Calculated properties

Within DFT-PBEsol, F1 Li1 Sr1 Te1 (#129) is found to have a cell volume per atom of 21.4 Å^3/atom.
Ge2 La1 Ni1 (#63) was studied in PET-OMat-S (machine-learned potential), where its cell volume per atom equals 19.5 Å^3/atom.
Within DFT-PBEsol, Sr2Sn2Bi (Cmmm) is found to have a cell volume per atom of 32.5 Å^3/atom.
Au4Ga3 (Fmm2) was studied in DFT-PBEsol, where its cell volume per atom equals 17.0 Å^3/atom.
Within DFT-PBEsol, Ba2 Cd2 O16 S1 Se3 (#1) is found to have a cell volume per atom of 14.2 Å^3/atom.
Al3 Cu1 Ru1 (#107) was studied in DFT-PBEsol, where its cell volume per atom equals 13.5 Å^3/atom.
Fe5Co4 (I4/mmm) was studied in EAM (force field), where its cell volume per atom equals 11.4 Å^3/atom.
Within DFT-HSE06, F6 Pb1 Pd1 (#166) is found to have a cell volume per atom of 13.7 Å^3/atom.
Cu7 Ni3 (#12) was studied in DFT-PBEsol, where its cell volume per atom equals 11.0 Å^3/atom.
Within DFT-PBEsol, Ag8 Mg1 Sn2 (#12) is found to have a cell volume per atom of 18.0 Å^3/atom.
Ba3 Mo1 O6 (#12) was studied in PET-OMat-S (machine-learned potential), where its cell volume per atom equals 17.5 Å^3/atom.
Within PET-OMAD-S (machine-learned potential), SrCaSnPbTe4 (P2/m) is found to have a cell volume per atom of 33.4 Å^3/atom.
Cu1 S1 Sr1 Te2 Y1 (#63) was studied in PET-OMat-S+D3(BJ) (machine-learned potential), where its cell volume per atom equals 25.3 Å^3/atom.
Pd3 Yb1 (#221) was studied in OFR2, where its cell volume per atom equals 16.0 Å^3/atom. Experiment gives it a volume of 16.44 Å³/atom (diffraction).
Within DFT-HSE06, Be3 Cd1 Te4 (#121) is found to have a cell volume per atom of 25.1 Å^3/atom.
ordered ZnS0.75Te0.25 (#121) was studied in r2SCAN-L, where its cell volume per atom equals 21.6 Å^3/atom.
Within PET-OMat-S (machine-learned potential), Cu1 Ni3 Pd1 Sc1 (#160) is found to have a cell volume per atom of 13.1 Å^3/atom.
Within DFT-HSE06, Ga1 O4 Ta1 (#12) is found to have a cell volume per atom of 12.5 Å^3/atom.
Li1 Ru1 Zn1 Zr3 (#139) was studied in DFT-PBEsol, where its cell volume per atom equals 17.5 Å^3/atom.
Ag2 Ta3 (#69) was studied in SevenNet-l3i5 (machine-learned potential), where its cell volume per atom equals 18.2 Å^3/atom.
Within DFT-PBEsol, ordered Cd0.25Hg0.75S0.75Se0.25 (#1) is found to have a cell volume per atom of 26.2 Å^3/atom.
Within DFT-PBEsol, Cr1 Mo4 (#87) is found to have a cell volume per atom of 14.6 Å^3/atom.
BaSF (C2/m) was studied in DFT-HSE06, where its cell volume per atom equals 22.9 Å^3/atom. Experimentally, it has a volume of 22.68 Å³/atom (293 K, diffraction).
Within DFT-PBEsol, Cu1 Pd5 Re2 (#139) is found to have a cell volume per atom of 14.1 Å^3/atom.
Within DFT-r2SCAN, ordered Hg0.2Zn0.4Cd0.4S0.2Te0.8 (#5) is found to have a cell volume per atom of 30.2 Å^3/atom.
Mo4 Rh1 V5 (#123) was studied in r2SCAN+SOC, where its cell volume per atom equals 14.2 Å^3/atom.
Lu1 Mo1 O6 Ra2 (#225) was studied in PET-MAD-S 1.6 (machine-learned potential), where its cell volume per atom equals 14.9 Å^3/atom.
Within r2SCAN+SOC, Ga2 N7 Sc5 (#12) is found to have a cell volume per atom of 10.9 Å^3/atom.
Y4Ni4Ga (C2/m) was studied in MACE-MPA-0 (machine-learned potential), where its cell volume per atom equals 19.6 Å^3/atom.
Within DFT-r2SCAN, Pb1 S1 Se5 Sn5 (#8) is found to have a cell volume per atom of 27.8 Å^3/atom.
Cl1 I2 In1 Pb1 (#63) was studied in rVV10, where its cell volume per atom equals 37.8 Å^3/atom.
Mg3 Se1 Te2 (#8) was studied in DFT-r2SCAN, where its cell volume per atom equals 31.0 Å^3/atom.